Simulation summary

ordered Mg0.5Zn0.5S (R-3m, rhombohedral) | PET-OMAD-S (machine-learned potential) | formation energy from the elements -0.87 eV/atom
Na2YBiTe4 (P2/m, monoclinic), +1% equibiaxial strain in (100) | r²SCAN | mean atomic volume 32.9 Å3/atom
AlInGaBAs4 (Pm, monoclinic), pressurized to 6 GPa | r²SCAN | mean atomic volume 20.2 Å3/atom
SnSi5C6 (C222, orthorhombic) | GGA-PBEsol | mean atomic volume 11.1 Å3/atom
ordered Mg0.6Zn0.4Se (I-4m2, tetragonal) | r²SCAN (remark: doubtful: two programs disagree under PBEsol) | double refraction (ne − no) -0.033
CuNbO3 (C2/m, monoclinic), -2% equibiaxial strain in (001) | r2SCANh | mean atomic volume 13.2 Å3/atom; vs experiment: unstrained CuNbO3 (C2/m): volume = 13.54 Å³/atom (diffraction)
Mg3Zn5O8 (P3m1) | r²SCAN | formation energy from the elements -2.09 eV/atom
NaFeTiS4 (Cm, monoclinic), pressurized to 2.5 GPa | r²SCAN (remark: doubtful: the cell isn't fully relaxed) | highest spin magnetic moment among all atomic sites 1.228 Bohr magnetons
NiAs-type IrSn, ε_biax = +1.5% in the (11-20) plane, all other strains zero | SOGGA | electronic density of states near the Fermi level (within about 0.2 eV) 0.397 states/eV per atom | average Fermi velocity 7.718 10⁵ m/s | energy difference ΔE with respect to the unstrained lattice 10.53 meV atom⁻¹ | avg. in-plane stress (+ = tension) 5.720 GPa
Mg3Al3Sb3SO2 (Cm), on the lattice of Cd3Al3Sb3SO2 | AM05 | electronic density of states near the Fermi level (within about 0.4 eV) 0.061 states/eV per atom
Ba2SrSb2 (P-3m1, trigonal) | vdW-DF2 | mh* (harmonic average over directions) 0.283 mₑ
Cu4Sn2S2Te3Se (P1) | MACE-MPA-0 (machine-learned potential) | formation energy from the elements -0.22 eV/atom
Ge5Sn3C6 (Cm) | r²SCAN (remark: without LO-TO splitting) | highest-frequency Γ mode without LO–TO splitting 1323 1/cm
Ba7CaCd2 (P1) | HISS | mean atomic volume 53.3 Å3/atom
Ti3TaIr2 (Cmmm, orthorhombic) | BLYP (remark: doubtful: it includes the strain energy of another functional's geometry) | formation energy from the elements -0.67 eV/atom
NaAsS2 (C2/c, monoclinic) | AM05 | mh* (harmonic average over directions) 1.153 mₑ
Ta4Nb2C3 (P3m1, trigonal) | PET-OMAD-S (machine-learned potential) (remark: without LO-TO splitting) | highest-frequency Γ mode without LO–TO splitting 660 1/cm
CaSiAs2 (I-42d, tetragonal) | TM | formation energy from the elements -0.60 eV/atom
ScAu2Zn (P4/mmm) | MACE-MPA-0 (machine-learned potential) | elastic stiffness constant C44 37.42 GPa | Poisson's ratio (Voigt–Reuss–Hill average) 0.363 | longitudinal acoustic velocity (polycrystalline average) 3.380 km s⁻¹ | speed of sound (shear waves, polycrystal) 1.565 km s⁻¹ | elastic-constant Debye temperature TD 201.3 K
VCuAl2 (P4/mmm) | PET-MAD-S 1.6 (machine-learned potential) | VRH shear modulus G 93.65 GPa | Hill Young's modulus EH 228.1 GPa | elastic stiffness constant C11 232.5 GPa | elastic stiffness constant C12 78.93 GPa | elastic stiffness constant C13 88.89 GPa | elastic stiffness constant C33 233.6 GPa
Mg5ZnO6 (P-6m2) | HSE06 | reflectance (589 nm) 6.048 % | n(589 nm) 1.652 | k at 589 nm 0.000 | n(193 nm) 1.844 | k at 193 nm 0.202
selenium(IV) fluoride (P2_1, monoclinic), pressurized to 1 GPa | rVV10 (remark: without LO-TO splitting) | highest-frequency Γ mode without LO–TO splitting 661 1/cm
Si7C (Amm2), +3.38% shear strain between [100] and [001] | SCAN+rVV10 | electronic density of states near the Fermi level (within about 0.2 eV) 0.062 states/eV per atom | energy difference ΔE with respect to the unstrained lattice 5.440 meV atom⁻¹ | shear component of the stress tensor 2.968 GPa
Mg3SSe2 (Immm, orthorhombic), pressurized to 5 GPa | r²SCAN | lowest optical-branch frequency at the BZ center (negative for an imaginary mode) 124.0 1/cm | direction-averaged lattice contribution to the thermal conductivity at room temperature 11.14 W/m-K | average κL at room temperature (isotopically pure) 11.48 W/m-K
Sr3Ca3GeS8 (R-3m) | SevenNet-0 (machine-learned potential) | K0 51 GPa
ZnIn6SnN8 (P-42m) | mBJ | calculated bandgap 0.44 eV
ordered Ag2Sn0.5Ge0.5 (P1, triclinic) | GGA-PBEsol | mean atomic volume 18.1 Å3/atom
CdYAsSe (R3m) | r²SCAN | εs 10.8
InGaNSb (Pmn2_1, orthorhombic) | SCAN+rVV10 | electronic density of states near the Fermi level (within about 0.2 eV) 0.255 states/eV per atom
FrAu3S2 (P-3m1, trigonal) | GGA-PBEsol | me* 0.33 mₑ
3R-silver indium oxide, -2% axial strain in the [11-20] direction | GGA-PBEsol | lowest optical-branch frequency at the BZ center (negative for an imaginary mode) 82.50 1/cm
La2Pd2O5 (P4_2/m, tetragonal), +3% [001]/[110] shear strain | HSE06 | calculated bandgap 2.86 eV